Computed values

Within TPSS, Heusler Co2MnGa (Fm-3m) (at 12 GPa) is found to have a net magnetization of 1.01 Bohr magnetons per atom. When Co2MnGa (cubic Heusler, Fm-3m) at ambient pressure is measured, the saturation moment per atom is 1.01 μB.

L10 FeNi (P4/mmm) (+1% biaxial strain in the (001) plane) was studied in RPBE, where its net magnetization equals 1.65 Bohr magnetons per atom. In the lab, unstrained Fe0.5Ni0.5 (alloy, Fm-3m) shows a saturation moment per atom of 1.69 μB (experimental value quoted from Swartzendruber et al.).

Within PBE+U, Co1 O8 Ta2 Zn2 (C2/c) is found to have a net magnetization of 0.23 Bohr magnetons per atom.

Within PBE+U, Ca1 Mn3 O12 Sn4 (Im-3) is found to have a net magnetization of 0.25 Bohr magnetons per atom.